How well do first-principles methods describe Co3InSnS2 (R-3m)?

Lattice constant c
- experiment: 13.505 Å (rhombohedral)
- experiment: 13.488 Å (powder X-ray diffraction)
- experiment: 13.476 Å (shandite-type, hexagonal setting, powder X-ray diffraction)
- calculated, PBE: 13.63 Å
- calculated, PBEsol: 13.4 Å

Lattice constant a
- experiment: 5.32 Å (rhombohedral)
- calculated, PBEsol: 5.216 Å
- calculated, PBE: 5.304 Å